Calculated properties

According to DFT (PBEsol), the Ti-W-Ru-Ni compound TiWRuNi (F-43m) has a D(E) averaged from about 0.2 eV below to about 0.2 eV above E_F of 1.122 states/eV per atom and an average electron speed at the Fermi level of 2.221 10⁵ m/s. At the r2SCAN meta-GGA level, PdTe2 (palladium telluride) (P-3m1) (-3% uniaxial strain along [11-20]) shows a D(E) averaged from about 0.2 eV below to about 0.2 eV above E_F of 0.457 states/eV per atom, an average electron speed at the Fermi level of 6.696 10⁵ m/s, a polarization-averaged intraband plasma energy of 5.370 eV, a directionally averaged resistivity–mean free path product of 13.84 10⁻¹⁶ Ω m², a strain energy of 5.700 meV per atom and a uniaxial tensile stress (negative in compression) of -2.398 GPa. Measurements on PdTe2 (P-3m1) find a plasma energy of 4.5 eV (roughly, in the basal plane, at a low temperature, from the optical conductivity's spectral weight, on a single crystal). According to DFT (PBEsol), Heusler MgNi2In (Fm-3m) has a D(E) averaged from about 0.2 eV below to about 0.2 eV above E_F of 0.591 states/eV per atom, an average electron speed at the Fermi level of 5.769 10⁵ m/s, an arithmetic mean of the Voigt and Reuss shear moduli of 43.54 GPa, an E_VRH of 116.7 GPa, a stiffness matrix element C11 of 140.8 GPa and a stiffness matrix element C12 of 112.5 GPa. At the revPBE level, β-Sn (I41/amd) (-0.8% biaxial strain in the (001) plane) shows a D(E) averaged from about 0.2 eV below to about 0.2 eV above E_F of 0.448 states/eV per atom and an average electron speed at the Fermi level of 13.20 10⁵ m/s. According to BLYP, YAs (yttrium arsenide) (Fm-3m) (on the lattice of YSb) has a D(E) averaged from about 0.2 eV below to about 0.2 eV above E_F of 0.057 states/eV per atom. According to DFT-LDA, Zr2TiC3 (zirconium titanium carbide) (I4/mmm) has a D(E) averaged from about 0.2 eV below to about 0.2 eV above E_F of 0.138 states/eV per atom. At the DFT (PBE) level, the Cu-Al compound CuAl (P-6m2) shows a D(E) averaged from about 0.2 eV below to about 0.2 eV above E_F of 0.241 states/eV per atom and an average electron speed at the Fermi level of 8.500 10⁵ m/s. At the DFT (PBE) level, ScAuGe (scandium gold germanide) (P63mc) (+0.5% biaxial strain in the (0001) plane) (remark: doubtful) shows a D(E) averaged from about 0.2 eV below to about 0.2 eV above E_F of 0.183 states/eV per atom. According to DFT (PBEsol), CrB-type NbB (Cmcm) (+1.12% shear strain between [010] and [001]) has a D(E) averaged from about 0.2 eV below to about 0.2 eV above E_F of 0.236 states/eV per atom, an average electron speed at the Fermi level of 5.919 10⁵ m/s, a polarization-averaged intraband plasma energy of 4.884 eV, a directionally averaged resistivity–mean free path product of 13.84 10⁻¹⁶ Ω m², a strain energy of 0.871 meV per atom and a shear stress τ of 2.230 GPa. According to DFT (PBEsol), face-centered cubic Zr has a D(E) averaged from about 0.2 eV below to about 0.2 eV above E_F of 1.426 states/eV per atom, an average electron speed at the Fermi level of 5.071 10⁵ m/s, an arithmetic mean of the Voigt and Reuss shear moduli of 33.41 GPa, an E_VRH of 89.82 GPa, an E − E_hcp of 31.72 meV per atom and a Voigt-Reuss-Hill Poisson ratio ν_VRH of 0.344. As measured, Zr (P63/mmc) has a shear modulus of 35.8 GPa (polycrystal). As measured, Zr (hcp, P63/mmc) has a Young's modulus of 98 GPa. As measured, Zr (α (hcp), P63/mmc) has a Poisson's ratio of 0.35 (298 K). At the DFT (PBE) level, C2 Si1 Ta1 (R3m) shows a D(E) averaged from about 0.2 eV below to about 0.2 eV above E_F of 0.379 states/eV per atom and an average electron speed at the Fermi level of 3.747 10⁵ m/s. According to DFT (PBE), nickeline (NiAs) (+1% biaxial strain in the (11-20) plane) has a D(E) averaged from about 0.2 eV below to about 0.2 eV above E_F of 0.577 states/eV per atom, an average electron speed at the Fermi level of 5.720 10⁵ m/s, a strain energy of 1.558 meV per atom and an average in-plane stress (σ_xx + σ_yy)/2 (tensile > 0) of 1.648 GPa. According to revPBE, ZrTaC2 (P4/nmm) has a D(E) averaged from about 0.2 eV below to about 0.2 eV above E_F of 0.231 states/eV per atom. At the DFT (PBE) level, Nb2AlC MAX phase (P63/mmc) (+3.6% uniaxial strain along [0001]) shows a D(E) averaged from about 0.2 eV below to about 0.2 eV above E_F of 0.409 states/eV per atom, a strain energy of 12.90 meV per atom and a uniaxial tensile stress (negative in compression) of 8.105 GPa. At the r2SCAN meta-GGA level, the Ag-Ga-Sn compound AgGaSn (R3m) shows a D(E) averaged from about 0.2 eV below to about 0.2 eV above E_F of 0.365 states/eV per atom and an average electron speed at the Fermi level of 10.73 10⁵ m/s. At the DFT-LDA level, D022 TiAl3 (I4/mmm) (-0.8% uniaxial strain along [001]) shows a D(E) averaged from about 0.2 eV below to about 0.2 eV above E_F of 0.423 states/eV per atom, an average electron speed at the Fermi level of 4.660 10⁵ m/s, a strain energy of 0.802 meV per atom and a uniaxial tensile stress (negative in compression) of -1.883 GPa.